Simulation summary

AlAuH$_{4}$ [Cmmm] by DFT (LDA) (remark: doubtful: it includes the strain energy of another functional's geometry) → E$_{f}$ 0.14 eV atom⁻¹
LuYCl$_{6}$, 2D slab, +0.75% biaxial strain in its plane by HSE06@PBE → E$_{vac}$ − E$_{CBM}$ 2.49 eV
Eu$_{2}$STe [P4/mmm], -1% uniaxial strain along [001] by MACE-MPA-0 (machine-learned potential) → energy difference ΔE with respect to the unstrained lattice 0.988 meV atom⁻¹, σ$_{uniaxial}$ (tensile > 0) -1.059 GPa
VTiPb$_{2}$O$_{6}$ [P4/mmm] by DFT-PBE → mean atomic volume 12.2 Å³/atom
Si$_{3}$C$_{2}$Ge [P6$_{3}$mc] by PET-OMat-S (machine-learned potential) → E$_{f}$ 0.19 eV atom⁻¹
SrYGaO4 [I4mm] by DFT-PBE → unit cell dimension a 3.839 angstrom, lattice parameter c 12.26 angstrom, ρ 5.702 g/cm³, nearest-neighbor distance averaged over all atoms 2.079 angstrom, minimum first-shell coordination distance d$_{min}$ of O 1.927 angstrom, maximum distance from O to its first-shell neighbors 2.329 angstrom
Pd$_{2}$CaAs$_{2}$ [I4/mmm], +3% biaxial strain in the (001) plane, other dimensions held by DFT-PBEsol → DOS within ~0.2 eV of E$_{F}$ 0.387 states/eV per atom, energy difference ΔE with respect to the unstrained lattice 19.12 meV atom⁻¹, mean in-plane normal stress in the tension-positive convention 5.132 GPa
VWC2 [P-6m2] by DFT-PBE → mean atomic volume 11.5 Å³/atom
alpha-Pb3V2O8 [C2] by BLYP (remark: doubtful: it includes the strain energy of another functional's geometry) → E$_{f}$ -2.00 eV atom⁻¹ [observed: Pb3V2O8 (P21/c): formation enthalpy = -2374 kJ/mol, or -1.893 eV/atom (298 K)]
β-Mn2V2O7 [C2/m], -1.2% uniaxial strain along [010] by SCAN → highest spin moment of any atom 4.341 μ_B [observed: unstrained Mn2V2O7 (alpha, triclinic, P-1): ordered moment = 5.19 μB (single crystal, for Mn, 4 K, single-crystal neutron diffraction refinement)]
Sn$_{2}$Zn$_{2}$Ti$_{2}$Zr [Fmmm] by PET-MAD-S 1.6 (machine-learned potential) → bulk elastic modulus 104 GPa
InVCSn [P3m1], at 1 GPa by DFT-PBEsol → magnetization M 0.10 μB per atom
Al4TeSe2S [P3m1] by r2SCAN+D3(BJ) → G$_{VRH}$ 18.69 GPa, Young's modulus E in the Hill approximation 46.35 GPa, C11 97.94 GPa, C12 25.85 GPa, C13 8.56 GPa
ZnTlGe [P63mc] by PET-MAD-S 1.6 (machine-learned potential) → mean atomic volume 25.4 Å³/atom
Mn$_{2}$K$_{2}$RbF$_{7}$ [I4/mmm], +0.5% biaxial strain in the (001) plane by DFT-r2SCAN (remark: not the ground state) → calculated energy gap 2.31 eV
MoWSe$_{2}$Te$_{2}$ [P$\bar{6}$m2] by PBE+D3(BJ) → lowest zone-center optical phonon frequency (negative if imaginary) 30.67 cm^-1